Compound & Space group & Case & expt. & Method & Remark & Result \\
\hline
HfTiGe$_{2}$Si$_{2}$ (100) surface & C2, monoclinic & thickness t = 8.7 Å & - & DFT-PBE & doubtful: it includes the strain energy of another functional's geometry & surface energy 1.52 J/m2 \\
NaCrSe2 & R-3m & - & saturation moment per atom 0.75 μB (single crystal, in a saturating field, 2 K, SQUID magnetometry) & DFT-PBEsol & - & magnetic moment 0.75 μB/atom \\
cristobalite-type BPO$_{4}$ & I$\bar{4}$, tetragonal & neutral phosphorus-site vacancy, simulation box of 30 atoms & - & PW91 & - & net spin moment of the cell 1 μB; largest spin moment on one atom 0.234 μB \\
VSnSe$_{4}$ & P2/m, monoclinic & freestanding sheet, 2L & - & PBE+D3(BJ) & - & density of states within about 0.2 eV of the Fermi level 0.485 states/eV per atom; spin polarisation near the Fermi level 56.51 %; largest spin moment on one atom 0.959 μB \\